scandium platinum antimonide ScPt$_5$Sb [P4/mmm, tetragonal]
functional: r2SCAN
single-crystal elastic constant C33: 262.3 GPa
single-crystal elastic constant C44: 85.31 GPa
polycrystalline Poisson's ratio ν (Hill average): 0.328
longitudinal sound velocity v$_l$ (polycrystalline): 4.321 km s⁻¹
polycrystalline transverse sound velocity: 2.184 km s⁻¹
Debye temperature from elastic constants: 281.9 K

BaLaNiBiO$_6$ [Cm, monoclinic]
functional: PBEsol+DMFT
maximum PM-phase persistent d-shell moment: 0.237 Bohr magnetons
largest equal-time local magnetic moment of any d shell: 1.291 Bohr magnetons
quasi-particle mass in units of the bare band mass: 1.530

lutetium gold oxide LuAuO$_2$ [R$\bar{3}$m, rhombohedral]
functional: AK13
m$_h$* (harmonic average over directions): 0.648 mₑ

VTi$_2$Si$_3$C$_6$ [P3m1, trigonal], -1% [11$\bar{2}$0] uniaxial strain
functional: r2SCAN
mean transverse normal strain: 0.236 %

mercury sulfide HgS [Pnma, orthorhombic]
functional: HSE06+D3
crystallographic density D$_x$: 7.396 g cm⁻³
average nearest-neighbor distance: 2.356 Å
cell parameter a: 7.238 Å
length of lattice vector b: 6.571 Å
lattice parameter c: 4.393 Å
avg. NN distance at the S site (2 neighbors): 2.359 Å
observed: HgS (cinnabar, P3121): density = 8.12 g/cm³ (293 K)

CaCu2Al [R-3m]
functional: SevenNet-l3i5 (machine-learned potential)
lowest zone-center optical phonon frequency (negative if imaginary): 110.7 cm⁻¹

InSiTe$_3$, 2D sheet, isotropic in-plane strain of -1.5%
functional: GW (G₀W₀@r²SCAN)
calculated minimum direct energy gap: 1.990 eV

B2 TaMo
functional: PET-OMat-S (machine-learned potential)
remark: without LO-TO splitting
highest Γ-point phonon frequency: 221 cm⁻¹

manganese germanide Mn$_3$Ge [Pm$\bar{3}$m, cubic]
functional: mBEEF
near-Fermi-level density of states (DOS, window half-width ≈ 0.2 eV): 0.859 states/eV per atom
average Fermi velocity: 1.571 10⁵ m/s
spin polarization near E$_F$: -78.27 %
largest local spin magnetic moment μ$_{spin}$: 2.371 Bohr magnetons
observed: Mn3Ge (P63/mmc): ordered moment = 2.5 μB (for Mn, roughly, at 100 K, by neutron diffraction, on a powder)

η-AuSn$_4$ [Ccce, orthorhombic], under biaxial strain of +1% in the (001) plane
functional: PBEsol
atomic volume: 25.1 Å^3/atom
observed: unstrained AuSn4 (Aea2): volume = 24.84 Å³/atom (diffraction)

ordered ScTiP$_{0.5}$Sb$_{0.5}$ [I4mm, tetragonal]
functional: BLYP
near-Fermi-level density of states (DOS, window half-width ≈ 0.2 eV): 1.111 states/eV per atom

intermetallic TiMoMn$_4$ [F$\bar{4}$3m, cubic], under biaxial strain of +1.6% in the (001) plane
functional: PBEsol
calculated E$_g$: 0.00 eV

intermetallic TaTcIrIn [P4$_2$/mmc, tetragonal]
functional: PET-OMAD-S (machine-learned potential)
single-crystal elastic constant C44: 113.6 GPa
polycrystalline Poisson's ratio ν (Hill average): 0.313
longitudinal sound velocity v$_l$ (polycrystalline): 4.917 km s⁻¹
polycrystalline transverse sound velocity: 2.568 km s⁻¹
Debye temperature from elastic constants: 339.2 K

barium tin copper selenide BaSnCuSe$_3$ [P2$_1$/m, monoclinic], under biaxial strain of +2% in the (010) plane
functional: HSE06
calculated E$_g$: 0.00 eV

hexagonal close-packed Lu, +0.75% [11$\bar{2}$0] uniaxial strain
functional: r2SCAN
remark: without LO-TO splitting
highest Γ-point phonon frequency: 128 cm⁻¹

chromium tantalum carbide Cr$_2$Ta$_2$C$_3$ [C2/m, monoclinic]
functional: MACE-MPA-0 (machine-learned potential)
K$_0$: 256 GPa